Formula, Space group, Case, Theory, Remark, Result, observed
rhombohedral HfSc2N2, "R-3m, no. 166", -, PBEsol, doubtful, "Drude plasma energy (in the basal plane) 2.945 eV; resistivity times mean free path, ρλ (along c) 44.73 10⁻¹⁶ Ω m²", -
WC-type niobium mononitride, -, -, LDA, doubtful, Drude plasma energy (in the basal plane) 1.900 eV, "NbN (Fm-3m): plasma energy = 7.17 eV (film, 295 K, Drude-Lorentz fit to published optical spectra)"
hexagonal CoRu2, "P-62m, no. 189", -, r2SCAN, doubtful, Drude plasma energy (in the basal plane) 4.175 eV, -
rhombohedral Zr2MgC, "R-3m, no. 166", fixed MgTi2C cell, PBEsol, doubtful, Drude plasma energy (in the basal plane) 3.405 eV, -
tetragonal RhPdY2, "P4/mmm, no. 123", -, PBEsol, doubtful, Drude plasma energy (in the basal plane) 5.337 eV, -
MoRh2Al, I4/mmm, -, PBEsol, -, "Drude plasma energy (in the basal plane) 4.661 eV; Drude plasma energy (along c) 4.019 eV; resistivity times mean free path, ρλ (mean over directions) 9.641 10⁻¹⁶ Ω m²; resistivity times mean free path, ρλ (in the basal plane) 9.055 10⁻¹⁶ Ω m²; resistivity times mean free path, ρλ (along c) 11.07 10⁻¹⁶ Ω m²; Poisson's ratio (Hill average) 0.364", -
rhombohedral strontium digermanide, "R-3m, no. 166", -, PBEsol, doubtful, Drude plasma energy (in the basal plane) 1.755 eV, -
trigonal Ir2PdSi2, "P-3m1, no. 164", -, PBEsol, -, "Drude plasma energy (in the basal plane) 5.063 eV; Drude plasma energy (along c) 4.907 eV; resistivity times mean free path, ρλ (mean over directions) 11.92 10⁻¹⁶ Ω m²; resistivity times mean free path, ρλ (in the basal plane) 10.67 10⁻¹⁶ Ω m²; resistivity times mean free path, ρλ (along c) 15.57 10⁻¹⁶ Ω m²", -
rhombohedral InTi2N, "R-3m, no. 166", -, r2SCAN, doubtful: two programs disagree under PBEsol, "Drude plasma energy (in the basal plane) 3.241 eV; resistivity times mean free path, ρλ (mean over directions) 16.49 10⁻¹⁶ Ω m²; resistivity times mean free path, ρλ (in the basal plane) 18.46 10⁻¹⁶ Ω m²", -
CaLaIr, P3m1, -, r2SCAN, doubtful, "Drude plasma energy (in the basal plane) 2.068 eV; resistivity times mean free path, ρλ (in the basal plane) 49.02 10⁻¹⁶ Ω m²", -
CaInAlGe2, P3m1, -, PBEsol, doubtful, Drude plasma energy (in the basal plane) 2.515 eV, -
tetragonal InPtRhTi, "I-4m2, no. 119", -, r2SCAN, doubtful, "Drude plasma energy (in the basal plane) 1.728 eV; resistivity times mean free path, ρλ (in the basal plane) 67.87 10⁻¹⁶ Ω m²", -
Y2Ta2GeSi, P4mm, -, r2SCAN, doubtful, Drude plasma energy (in the basal plane) 2.945 eV, -
tetragonal InAgSb, "P4/nmm, no. 129", -, r2SCAN, doubtful, Drude plasma energy (in the basal plane) 7.157 eV; Drude plasma energy (along c) 6.276 eV, -
trigonal VZrN, "P3m1, no. 156", -, r2SCAN, doubtful, Drude plasma energy (in the basal plane) 2.561 eV, -
tetragonal ZnRhPtTi, "I-4m2, no. 119", -, PBEsol, doubtful, Drude plasma energy (in the basal plane) 2.872 eV, -
hexagonal AlYGe, "P-6m2, no. 187", -, PBEsol, doubtful, "Drude plasma energy (in the basal plane) 2.389 eV; resistivity times mean free path, ρλ (along c) 49.76 10⁻¹⁶ Ω m²", -
trigonal MoW4Ta, "P-3m1, no. 164", -, r2SCAN, doubtful, Drude plasma energy (in the basal plane) 6.960 eV, -
tetragonal ZnNb2, "I4/mmm, no. 139", -, PBEsol, doubtful, Drude plasma energy (in the basal plane) 3.518 eV, -
tetragonal Zr2Y2GeSi, "P4mm, no. 99", -, r2SCAN, doubtful, Drude plasma energy (in the basal plane) 3.204 eV, -
rhombohedral Ga2Mg, "R32, no. 155", -, r2SCAN, doubtful, "Drude plasma energy (in the basal plane) 9.168 eV; resistivity times mean free path, ρλ (in the basal plane) 8.031 10⁻¹⁶ Ω m²", -
tetragonal AuCuCa2N, "P4/mmm, no. 123", -, r2SCAN, doubtful, Drude plasma energy (in the basal plane) 3.461 eV, -
beta-Ni4Mo, -, -, r2SCAN+rVV10, doubtful, Drude plasma energy (in the basal plane) 2.948 eV, -